{"formula": "FeTeSe", "sg": "Pmn21", "xc": "DFT (PBEsol)", "remark": "without LO-TO splitting", "highest zone-center phonon frequency [cm-1]": 295}
{"formula": "chalcopyrite AlCuS2", "case": "-3% biaxial strain in the (110) plane", "xc": "DFT (r2SCAN)", "remark": "without LO-TO splitting", "highest zone-center phonon frequency [cm-1]": 464, "experimental value": "unstrained AlCuS2 (I-42d): highest zone-centre phonon 446 cm⁻¹ (single crystal, 300 K, Raman scattering)"}
{"formula": "Cd2Mg2SeTe3", "sg": "Fmm2", "xc": "DFT (PBEsol)", "static dielectric constant": 9.5}
{"formula": "ZnMgSe2", "sg": "R-3m", "case": "-3.6% biaxial strain in the (10-10) plane, other dimensions held", "xc": "hybrid DFT (HSE06)", "theoretical band gap [eV]": 1.15}